Formula; Symmetry; Case; experiment; Theory; Result
Ga₂AsCl; Pmn2₁; (001) biaxial strain, ε = -2%; -; GGA-PBEsol; lowest Γ-point phonon frequency excluding acoustic modes (imaginary reported as negative) 37.07 cm-1
TiSiO4; F-43m; at 3 GPa; -; GGA-PBEsol; "lowest Γ-point phonon frequency excluding acoustic modes (imaginary reported as negative) -95.51 cm-1; mean electronic dielectric constant ε_∞ 2.582; orientationally averaged refractive index in the long-wavelength limit 1.607; optical birefringence (extraordinary minus ordinary) 0.000"
CdI2-type hafnium diselenide; -; (0001) biaxial strain, ε = -1%; -; CHGNet 0.3.0+D3(BJ) (machine-learned potential); lowest Γ-point phonon frequency excluding acoustic modes (imaginary reported as negative) 95.97 cm-1
CuPt-ordered InGaP₂; R3m; +0.5% [0001] uniaxial strain; -; GGA-PBEsol; lowest Γ-point phonon frequency excluding acoustic modes (imaginary reported as negative) 62.95 cm-1
rutile TiO2; P42/mnm; +2.25% biaxial strain in the (001) plane; -; WC; lowest Γ-point phonon frequency excluding acoustic modes (imaginary reported as negative) -55.15 cm-1
w-boron nitride; P6₃mc; -; BN (F-43m): electronic permittivity 4.5; PBEsol+D3(BJ); "lowest Γ-point phonon frequency excluding acoustic modes (imaginary reported as negative) 469.3 cm-1; mean electronic dielectric constant ε_∞ 4.625"
Zn₂SeTe; R3m; -; -; GGA-PBE; lowest Γ-point phonon frequency excluding acoustic modes (imaginary reported as negative) 45.05 cm-1
CuAu-ordered Ga₂AsSb; -; -; -; PET-OMat-S (machine-learned potential); lowest Γ-point phonon frequency excluding acoustic modes (imaginary reported as negative) 64.45 cm-1
La₂CdS₄; Fd3̄m; -; -; MACE-MPA-0 (machine-learned potential); lowest Γ-point phonon frequency excluding acoustic modes (imaginary reported as negative) 22.81 cm-1
InAlBi₂; Amm2; -; -; r²SCAN; lowest Γ-point phonon frequency excluding acoustic modes (imaginary reported as negative) 35.26 cm-1
211 MAX phase Nb₂AlC; -; at 3 GPa; -; PET-MAD-S 1.6 (machine-learned potential); lowest Γ-point phonon frequency excluding acoustic modes (imaginary reported as negative) 88.56 cm-1
Nb4Zr2C3; C2/m; -; -; PET-OMAD-S (machine-learned potential); lowest Γ-point phonon frequency excluding acoustic modes (imaginary reported as negative) 122.5 cm-1
Ga₄PAs₃; Pmm2; -; -; GFN1-xTB (tight binding); lowest Γ-point phonon frequency excluding acoustic modes (imaginary reported as negative) 60.57 cm-1
Pd₆Ge₂Si; P6̄; -; -; PET-MAD-S 1.6 (machine-learned potential); lowest Γ-point phonon frequency excluding acoustic modes (imaginary reported as negative) 47.43 cm-1
tetragonal tungsten disilicide; I4/mmm; (100) biaxial strain, ε = -2.25%; -; GGA-PBE; lowest Γ-point phonon frequency excluding acoustic modes (imaginary reported as negative) 264.6 cm-1
TiNbCu₄Al₂; P4/mmm; -; -; PET-OMat-S (machine-learned potential); lowest Γ-point phonon frequency excluding acoustic modes (imaginary reported as negative) 68.06 cm-1
lanthanum oxyselenide; P3̄m1; (0001) biaxial strain, ε = -3%; -; GGA-PBE; lowest Γ-point phonon frequency excluding acoustic modes (imaginary reported as negative) 99.48 cm-1
ScInC₃N₆; R3c; -; -; GGA-PBEsol; lowest Γ-point phonon frequency excluding acoustic modes (imaginary reported as negative) 63.72 cm-1
Al₄PSb₃; Pmm2; -; -; PET-OMat-S (machine-learned potential); lowest Γ-point phonon frequency excluding acoustic modes (imaginary reported as negative) 59.08 cm-1
ditantalum silicide; I4/mcm; (100) biaxial strain, ε = +1%; -; MACE-MPA-0 (machine-learned potential); lowest Γ-point phonon frequency excluding acoustic modes (imaginary reported as negative) 86.34 cm-1
LaLuF₆; P2/m; -; -; SevenNet-l3i5 (machine-learned potential); lowest Γ-point phonon frequency excluding acoustic modes (imaginary reported as negative) -72.66 cm-1
SrAl₂Ga₂; P3̄m1; -; -; GGA-PBE; lowest Γ-point phonon frequency excluding acoustic modes (imaginary reported as negative) 95.74 cm-1
Co₂AgAl₂; R3̄m; -; -; PET-OMat-S (machine-learned potential); lowest Γ-point phonon frequency excluding acoustic modes (imaginary reported as negative) 52.68 cm-1
Cu3Au-type NaPb₃; -; -; -; vdW-DF-cx; lowest Γ-point phonon frequency excluding acoustic modes (imaginary reported as negative) 48.43 cm-1
vacancy-ordered double perovskite potassium hexabromoosmate(IV); -; -; -; MACE-MPA-0 (machine-learned potential); lowest Γ-point phonon frequency excluding acoustic modes (imaginary reported as negative) -26.07 cm-1
vanadium mononitride; P6₃/mmc; (0001) biaxial strain, ε = -2%; -; r²SCAN; lowest Γ-point phonon frequency excluding acoustic modes (imaginary reported as negative) 296.4 cm-1
Ti4VCrC4; C2/m; -; -; SevenNet-0 (machine-learned potential); lowest Γ-point phonon frequency excluding acoustic modes (imaginary reported as negative) -43.98 cm-1
AlBiO₃; R3̄; +2.4% biaxial strain in (0001), no Poisson relaxation; -; MACE-MPA-0+D3(BJ) (machine-learned potential); lowest Γ-point phonon frequency excluding acoustic modes (imaginary reported as negative) 97.11 cm-1
Mn₂CoNiSb₂; R3m; -; -; MACE-MPA-0 (machine-learned potential); lowest Γ-point phonon frequency excluding acoustic modes (imaginary reported as negative) 90.03 cm-1
KScHf₂O₆; Amm2; -; -; MACE-MPA-0 (machine-learned potential); lowest Γ-point phonon frequency excluding acoustic modes (imaginary reported as negative) 82.15 cm-1
bismuth antimonate; Cmmm; -; -; vdW-DF-cx; lowest Γ-point phonon frequency excluding acoustic modes (imaginary reported as negative) -47.09 cm-1
TaW5N6; P3m1; -; -; MACE-MPA-0 (machine-learned potential); lowest Γ-point phonon frequency excluding acoustic modes (imaginary reported as negative) 32.19 cm-1